First-principles data

* Ag2SnTe2S in Cc: DFT-r2SCAN net spin moment 0.00 μ_B/atom
* InLaPd$_2$ in P6$_3$/mmc, No. 194: phonons alone in r2SCAN, at 300 K conduction-electron mean free path at room temperature calculated with r2SCAN plus any correction for spin-orbit interaction 7.3 nm, phonon-limited electrical resistivity at room temperature (r2SCAN, including any spin-orbit correction) 20.04 μΩ·cm
* Ag$_2$CdSiTe$_4$ in I-42m, No. 121: DFT-r2SCAN r2SCAN-BTE κ$_l$ ∥ a at room temperature 1.04 W/m-K, κ$_{ph}$(300 K) parallel to b from the Peierls–Boltzmann equation at the r²SCAN level 1.04 W/m-K, lattice thermal conductivity along the c axis at room temperature (BTE, r2SCAN) 0.88 W/m-K, cutoff MFP giving half of the total lattice thermal conductivity at room temperature by the BTE with the r2SCAN meta-GGA 45.1 nm, isotope-pure κ$_{ph}$ at room temperature, averaged over directions (BTE, r2SCAN) 1.00 W/m-K, four-phonon scattering fraction for heat-carrying modes at room temperature from the Boltzmann transport equation with r2SCAN 26.5 %
* tetragonal double perovskite GaO$_6$SbSr$_2$: Kwant, on bands from HSE06 with spin-orbit coupling (remark: or less) peak forward tunneling current density -6 log₁₀ of A/cm², reverse tunneling current at V$_R$ = 0.3 V -6 log₁₀ of A/cm²
* (211)-oriented OZn$_2$Zr$_3$ surface in P4$_1$32, No. 213: DFT-r2SCAN surface energy γ 1.75 J/m^2
* CaTi3N4 in R-3m: linear response in r2SCAN dimensionless e-ph coupling constant 0.59
* Br$_6$IrMn in R-3, No. 148: DFT-r2SCAN elastic shear modulus 19 GPa, Young's modulus 48 GPa
* Ba$_2$O$_5$Sc$_2$ in Pbam, No. 55: a fit to the RPA's screening (on r2SCAN's bands) screening wavenumber 1.39 Å⁻¹
* NbNi2B2 in C2/m: DFT-r2SCAN compression modulus 240 GPa
* GeSc$_2$Te$_4$ in R-3m, No. 166, temperature: 600, bands: hse06, carriers: holes, doping: 19: strained cells' stresses (r2SCAN+rVV10) P-wave modulus M as provided to AMSET 62 GPa
* AgK$_2$P in Cmcm, No. 63: DFT-r2SCAN cell volume per atom 28.1 Å^3/atom; vs observed: volume 28.14 Å³/atom (diffraction)
* BaGeLi$_2$Te$_4$ in I-42m, No. 121: DFT-r2SCAN r2SCAN-BTE κ$_l$ ∥ a at room temperature 1.81 W/m-K, κ$_{ph}$(300 K) parallel to b from the Peierls–Boltzmann equation at the r²SCAN level 1.81 W/m-K, lattice thermal conductivity along the c axis at room temperature (BTE, r2SCAN) 1.37 W/m-K, cutoff MFP giving half of the total lattice thermal conductivity at room temperature by the BTE with the r2SCAN meta-GGA 18.6 nm, isotope-pure κ$_{ph}$ at room temperature, averaged over directions (BTE, r2SCAN) 1.70 W/m-K, four-phonon scattering fraction for heat-carrying modes at room temperature from the Boltzmann transport equation with r2SCAN 10.8 %
* B$_4$Mn$_2$Mo in Immm, No. 71: DFT-r2SCAN heat of formation -0.45 eV per atom
* As$_2$BaMn$_2$ in I4/mmm, No. 139, gap: G0W0, wavelength: 365, period: 100, width: 30, height: 150: Meep, on r2SCAN with the gap of VASP's G0W0 from r2SCAN wire-grid polarizer extinction ratio at 365 nm 27.9 dB, wire-grid polarizer transmittance at 365 nm 65 %
* (10-2)-oriented CsS$_2$Sb surface in P2$_1$/c, No. 14: r2SCAN+rVV10 surface energy γ 0.27 J/m^2
* AgFe2Mo3O12 in P-1: r2SCAN+U with independent particles and r2SCAN+U's gap ε$_∞$ (IPA) 5.24, absorption coefficient at 589 nm 0.26 per μm, theoretical maximum solar cell efficiency for a film 30 nm thick 1.9 %
* AlIn$_2$N$_3$ in Cmc2$_1$, No. 36: DFT-PBEsol calculated band gap 0.95 eV
* In$_6$Se$_7$ in P2$_1$/m, No. 11: DFT-PBEsol net spin moment 0.00 μ_B/atom
* HfVSi in P4/nmm: r2SCAN, harmonic lowest zone-centre optical mode frequency calculated with r2SCAN (negative if imaginary) 116 cm⁻¹, r2SCAN frequency of the highest-lying Γ phonon before the LO-TO correction 395 cm⁻¹, min. cell-doubling phonon freq. (r2SCAN, imaginary as negative) 79 cm⁻¹, largest imaginary phonon frequency (r2SCAN, given as negative, 0 if none) 0 cm⁻¹, upper limit of the r2SCAN phonon spectrum 396 cm⁻¹, r²SCAN mean phonon frequency 245 cm⁻¹
* MoO$_{12}$P$_3$Ti in R-3, No. 148: DFT-r2SCAN heat of formation -2.48 eV per atom
* BCaO$_4$Y in Pnma, No. 62: DFT-r2SCAN lattice thermal conductivity along the most conductive direction at room temperature (BTE, r2SCAN) 7.40 W/m-K
* ordered Sr$_{0.8}$Ca$_{0.2}$O in I4/m, No. 87, wavelength: 266, thickness: 2000, diameter: 50, bias: 3, gap: HSE06, bands: semilocal: HSE06, with r2SCAN's spin-orbit correction calculated energy gap of the photodiode's absorbing layer 4.87 eV
* SnO(SO4) in C2/c: r2SCAN+rVV10 heat of formation -1.56 eV per atom
* (110)-oriented Fe$_4$MnSi$_3$ surface in Im-3m, No. 229: DFT-r2SCAN surface energy γ 2.16 J/m^2
* Ca$_6$HfO$_8$ in Fm-3m, No. 225: DFT-HSE06 net spin moment 0.00 μ_B/atom
* TlSc4N3 in P63/mmc: DFT-r2SCAN heat of formation -1.74 eV per atom
* GaO$_6$TaTi in P4$_2$nm, No. 102: DFT-r2SCAN electronic contribution to the dielectric constant from r2SCAN 5.48
* rhombohedral BaO$_3$Ti in R3m, No. 160: G0W0 from r2SCAN (with r2SCAN's spin-orbit coupling added) calculated minimum direct band gap (G0W0+SOC) 4.60 eV, calculated difference between the direct and fundamental band gaps (G0W0+SOC) 0.36 eV
* Ba2TmCu3O7 in Pmmm, wavelength: 555, thickness: 200: DFT-PBEsol b* value 3, CIELAB chroma C*$_{ab}$ 5, fraction of incident solar radiation absorbed by a flat surface 63 %, daylight transmittance at a film thickness of 200 nm 0.00 %, photon-energy span of the hyperbolic band 0.49 eV, reflectance difference between polarizations at 555 nm 26 points
* ZnAlSbTe in R3m: HSEsol calculated direct band gap 1.99 eV, bandgap calculated with spin–orbit coupling (SOC) 1.74 eV, theoretical density 5.00 g/cm3, signed distance to the hull of all other phases (positive above) 10 meV atom⁻¹
* FeO$_5$Ti$_2$ in Cmcm, No. 63: r2SCAN+U min. optical phonon freq. 101 cm⁻¹
* Heusler Cu2TiIn in Fm-3m, gap: HSE06: Meep, on r2SCAN best focus (BF) difference between two pitches on the photomask 12.1 nm, contrast for dense lines and spaces on the mask 91.7 %